DFT results

At the GGA-PBEsol level, hexagonal LaYAl<sub>6</sub> (P-6m2) shows an atomic volume of 20.4 Å3/atom. According to GGA-PBEsol, hexagonal Ba<sub>2</sub>SrCl<sub>6</sub> (P-62m) has an atomic volume of 26.8 Å3/atom. At the MACE-MPA-0 (machine-learned potential) level, tetragonal ScNi<sub>4</sub>N<sub>5</sub> (P4/mmm) shows an atomic volume of 13.9 Å3/atom. At the SevenNet-0 (machine-learned potential) level, orthorhombic ordered Ge<sub>0.5</sub>Si<sub>0.5</sub>O<sub>2</sub> (Cmmm) shows an atomic volume of 8.9 Å3/atom. According to SevenNet-0 (machine-learned potential), monoclinic HfNb<sub>5</sub>N<sub>6</sub> (C2/m) has an atomic volume of 11.1 Å3/atom. According to PET-OMAD-S (machine-learned potential), trigonal CaAl<sub>2</sub>Si<sub>2</sub> (P-3m1) has an atomic volume of 20.6 Å3/atom. Experimentally, CaAl2Si2 (P-3m1) has a volume of 21.11 Å³/atom (diffraction). At the GGA-PBEsol level, TlSe-type thallium indium diselenide shows an atomic volume of 27.2 Å3/atom. Experimentally, TlInSe2 (I4/mcm) has a volume of 27.77 Å³/atom (diffraction). According to GGA-PBE, bcc molybdenum has an atomic volume of 15.8 Å3/atom. When it is measured, the volume is 15.58 Å³/atom (diffraction). At the PET-OMAD-S (machine-learned potential) level, orthorhombic HfMoSi (Pnma) shows an atomic volume of 16.2 Å3/atom. At the MACE-MPA-0 (machine-learned potential) level, cubic Mg<sub>2</sub>Si (magnesium silicide) (Fm-3m) shows an atomic volume of 21.3 Å3/atom. When it is measured, the volume is 21.22 Å³/atom (diffraction). According to PET-OMAD-S (machine-learned potential), AlCu (R-3m) has an atomic volume of 13.3 Å3/atom. Experimentally, AlCu (C2/m) has a volume of 14.03 Å³/atom (diffraction). At the PET-MAD-S 1.6 (machine-learned potential) level, tetragonal NbWC<sub>2</sub> (P4/mmm) shows an atomic volume of 10.8 Å3/atom. According to PET-OMAD-S (machine-learned potential), triclinic InGa<sub>2</sub>Al<sub>3</sub>As<sub>6</sub> (P1) has an atomic volume of 23.7 Å3/atom. According to PET-MAD-S 1.6 (machine-learned potential), orthorhombic GeSi<sub>5</sub> (Imm2) has an atomic volume of 20.6 Å3/atom. According to Stillinger-Weber (force field), zinc blende cadmium telluride (F-43m) has an atomic volume of 34.4 Å3/atom. In the lab, CdTe (F-43m) shows a volume of 34.01 Å³/atom (diffraction). At the GGA-PBEsol level, tetragonal RbFe<sub>2</sub>Bi<sub>2</sub> (I4/mmm) shows an atomic volume of 24.4 Å3/atom.